First-principles data

Calculations on NiRhY (Imma) with HSE06 yield a theoretical electronic band gap of 0.0 eV. With HSE06, we obtain for CoYC (P4$_2$/mmc) an electronic DOS in a window of about ±0.4 eV centered on the Fermi energy of 0.313 states/eV per atom, a spin polarization near the Fermi level of -30.55 % and a maximum site-projected spin moment of 2.020 μ_B. Calculations on Cr$_4$NbSc (F$\bar{4}$3m) with MACE-MPA-0 (machine-learned potential) yield a mean atomic volume of 14 A^3/atom. With optPBE-vdW, we obtain for Ta$_3$Ge$_5$As (C2) a mean atomic volume of 17 A^3/atom. With MACE-MPA-0+D3(BJ) (machine-learned potential), we obtain for Ba4Hf3O10 (I4/mmm) (at 2 GPa) a mean atomic volume of 15 A^3/atom. With B1WC, we obtain for BaAgAuSe2 (Cmme) a theoretical lowest direct bandgap of 1.662 eV. With AM05, we obtain for NaHgBiBr3Cl3 (P1) a formation enthalpy of -1.0 eV atom⁻¹. With SevenNet-0 (machine-learned potential), we obtain for GaAg$_2$Ce (Fm$\bar{3}$m) a formation enthalpy of -0.2 eV atom⁻¹. Calculations on β-AlLi (Fd$\bar{3}$m) with LDA yield an electronic DOS in a window of about ±0.2 eV centered on the Fermi energy of 0.200 states/eV per atom and an average band velocity magnitude at E$_F$ of 5.359 10⁵ m/s. With SOGGA, we obtain for PbFCl-type LaSeF (P4/nmm) a formation enthalpy of -3.0 eV atom⁻¹. Calculations on B2PSb (R3m) (+4.5% biaxial strain in the (11-20) plane) with HSE06 yield a theoretical lowest direct bandgap of 1.536 eV. With PBEsol, we obtain for AlLiIrZr (F$\bar{4}$3m) (remark: without LO-TO splitting) a highest optical phonon frequency at Γ of 423 cm^-1. With r²SCAN, we obtain for MgIn2SnN4 (I-42m) a theoretical lowest direct bandgap of 0.666 eV. With r²SCAN, we obtain for V$_2$ZrB$_6$ (P6/mmm) a formation enthalpy of -0.8 eV atom⁻¹. Calculations on NiTa$_3$ (Pm$\bar{3}$n) with EAM (force field) yield a Poisson's ratio (Voigt–Reuss–Hill average) of 0.371, a v$_L$ (polycrystal) of 3.554 km/s, a v$_t$ (polycrystal) of 1.608 km/s and an elastic-constant Debye temperature T$_D$ of 211.8 K. Calculations on Zr2SnPtSe8 (P3m1) with rVV10 yield a mean atomic volume of 25 A^3/atom. With r²SCAN, we obtain for Pt$_2$FeHf (P4/mmm) a mean atomic volume of 15 A^3/atom. Calculations on SnCu$_3$Ca$_2$ (R$\bar{3}$m) with SevenNet-l3i5 (machine-learned potential) yield a lowest q = 0 optical phonon frequency ν$_{opt}$ (minus sign if imaginary) of 61.92 cm^-1. With RPA@r2SCAN, we obtain for Zn$_2$NbTi (P4/mmm) a formation enthalpy of -0.2 eV atom⁻¹. With r²SCAN, we obtain for CdZnAu$_2$La (F222) an electronic DOS in a window of about ±0.4 eV centered on the Fermi energy of 0.497 states/eV per atom, a Γ-point frequency of the computational cell's topmost phonon branch of 162.8 cm^-1 and an alloy formation enthalpy from the I4/mmm parent compounds LaAu$_2$Zn$_2$ and LaAu$_2$Cd$_2$ of 21.74 meV atom⁻¹. With PBEsol, we obtain for HgZnS2 (Pmn21) a Voigt–Reuss–Hill shear modulus of 23.54 GPa, a Hill Young's modulus E$_H$ of 63.29 GPa, a Poisson's ratio (Voigt–Reuss–Hill average) of 0.344, a v$_L$ (polycrystal) of 3.989 km/s and a v$_t$ (polycrystal) of 1.944 km/s. With HISS, we obtain for Ga$_2$AlMo$_3$Sb$_3$ (Fmm2) (-2.4% biaxial strain in the (100) plane) an electronic DOS in a window of about ±0.2 eV centered on the Fermi energy of 0.045 states/eV per atom, a ΔE vs. the undeformed cell of 27.71 meV atom⁻¹ and an average of the two in-plane principal stresses (tension taken as positive) of -11.77 GPa. With HSE06, we obtain for Nb2S5 (C2/m) a theoretical electronic band gap of 0.4 eV. Measurements on Si (Fd-3m) find a highest zone-centre phonon of 521 cm⁻¹ (at room temperature, by Raman spectroscopy). With r²SCAN, we obtain for Si (C2/m) (remark: without LO-TO splitting) a highest optical phonon frequency at Γ of 542 cm^-1.